Al6Se5S (space group P3m1); HLE17; theoretical band gap 2.24 eV
Y6NbSe12 (space group R-3); HSE (remark: doubtful: it includes the strain energy of another functional's geometry); formation energy -1.73 eV/atom
B4NP2As (space group Pmm2, #25); r2SCAN0; theoretical band gap 1.89 eV
ordered Hf0.75Ti0.25O2 (space group P-4m2, #115); GGA-PBEsol; formation energy -3.36 eV/atom
Sc5S6 (space group C2/m, #12); r²SCAN; volume 19.1 Å³/atom
Fe2Te (space group C2/m, #12); r²SCAN; magnetic moment 1.91 μB/atom
Cu3AgTiTe4 (space group I222, #23), -2.4% biaxial strain in the (001) plane; r²SCAN; longest distance from Ti to its first shell of neighbours 3.043 Å; strain normal to the (001) plane 2.550 %
CdI3 (space group C2); GGA-PBEsol; theoretical smallest direct gap 1.960 eV
Mg3SnSi2O8 (space group C2/m), -2% biaxial strain in the (100) plane; HSE; theoretical band gap 3.10 eV
LuScCu2O2Se2 (space group P4mm, #99); GGA-PBEsol; lowest optical phonon at the zone centre (negative if imaginary) 50.26 cm⁻¹; onset of strong absorption (10 per μm) 2.010 eV; reflectance at 589 nm 36.46 %; refractive index at 589 nm 3.884; extinction coefficient at 589 nm 0.773; refractive index at 193 nm 2.129
Si2H7N3O2 (space group P-1, #2); optB86b-vdW; theoretical band gap 3.35 eV
CuAu-type In0.5Ga0.5P; LDA; electron effective mass 0.06 m_e [measured: In0.5Ga0.5P (alloy, F-43m): electron mass = 0.092 m_e (film, optically detected cyclotron resonance)]
Na2LaYS4 (space group I-4m2, #119); PET-MAD-S 1.6 (machine-learned potential); lowest optical phonon at the zone centre (negative if imaginary) 90.29 cm⁻¹
Sc2OS2 (space group P4/nmm, #129), +3.6% biaxial strain in the (001) plane, other dimensions held; SevenNet-0 (machine-learned potential); energy relative to the unstrained cell 30.77 meV/atom; mean in-plane stress, positive in tension 7.202 GPa
SrTi3O7 (space group P21/m, #11), +2% uniaxial strain along [100], other dimensions held; r2SCANh; theoretical band gap 3.75 eV
MnCoSn2 (space group P6/mmm, #191), spins 120° order; GGA-PBEsol; largest spin moment on one atom 2.191 μB; density of states within about 0.4 eV of the Fermi level 0.922 states/eV per atom
CoB2PbO6 (space group R-3, #148); PBEsol+DMFT; largest lasting moment of a d shell in the paramagnet 2.841 μB; largest instantaneous moment of a d shell 2.871 μB
Ni2In (space group P-3m1, #164); LDA (remark: doubtful: it includes the strain energy of another functional's geometry); energy relative to the P63/mmc structure -24.75 meV/atom
Ta4ZnSnC2 (space group P-6m2); r²SCAN; lattice constant a 3.166 Å; lattice constant c 13.78 Å; density 12.93 g/cm³; mean distance to the nearest neighbour 2.359 Å
ordered Cd0.5Hg0.5Se0.25Te0.75 (space group Cm, #8); LDA (remark: doubtful: it includes the strain energy of another functional's geometry); energy relative to the Amm2 order -0.536 meV/atom
Sr3Au2Sn3Pb (space group P-1, #2), P1 order with 0% unlike pairs; PET-OMAD-S (machine-learned potential); formation energy -0.63 eV/atom
Ge3Si2C (space group P3m1, #156), +4.5% shear strain between [11-20] and [0001]; r2SCAN+rVV10; density of states within about 0.2 eV of the Fermi level 0.098 states/eV per atom
PtAgCuAl (space group Pmmm, #47), +1.5% shear strain between [010] and [100]; GGA-PBEsol; density of states within about 0.2 eV of the Fermi level 0.383 states/eV per atom; mean Fermi velocity 6.835 10⁵ m/s; energy relative to the unstrained cell 0.994 meV/atom; shear stress 1.462 GPa
PbSn2ZnTe4 (space group Pmm2, #25), at 0.5 GPa; r²SCAN; lattice constant a 4.396 Å; lattice constant b 6.314 Å; lattice constant c 9.065 Å; density 6.733 g/cm³; mean distance to the nearest neighbour 2.961 Å; shortest distance from Te to its first shell of neighbours 2.657 Å